First-principles data

- Mg2Zn2S3Se in P3m1, +0.8% biaxial strain in the (10-10) plane: revPBE+SOC hole effective mass m<sub>h</sub>* harmonically averaged over directions 0.601 m_e
- tetragonal Cs<sub>2</sub>SnGeCl<sub>6</sub> in P4/mmm, tetragonal, at 8 GPa: PET-OMAD-S (machine-learned potential) atomic volume 25.5 A^3/atom
- zinc-blende HgSe in F-43m: PBEsol bulk modulus 51 GPa; vs experiment: bulk modulus 53.8 GPa
- hexagonal VN in P6<sub>3</sub>mc, hexagonal, +0.5% biaxial strain in the (0001) plane: PET-MAD-S 1.6 (machine-learned potential) atomic volume 10.7 A^3/atom; vs experiment: unstrained VN (Fm-3m): volume 8.77 Å³/atom (diffraction)
- trigonal ZrSi<sub>3</sub>O<sub>8</sub> in P3m1, trigonal: PBE atomic volume 20.2 A^3/atom
- rhombohedral Ga<sub>2</sub>SbBr in R-3m, rhombohedral: PBEsol DOS within ~0.2 eV of E<sub>F</sub> 0.479 states/eV per atom, mean Fermi speed 6.088 10⁵ m/s
- Cu4Zn4AsP3 in P-43m, -1.5% biaxial strain in the (001) plane: LDA DOS within ~0.4 eV of E<sub>F</sub> 0.089 states/eV per atom, average in-plane normal stress (+ tensile, − compressive) -1.421 GPa
- orthorhombic TiSi<sub>2</sub>O<sub>6</sub> in C222, orthorhombic, P2 order with 67% unlike pairs: PBE unit-cell edge length a 5.421 Å, unit-cell edge length b 9.136 Å, c 5.874 Å, calculated density 2.286 g/cm3, mean nearest-neighbour distance 1.658 Å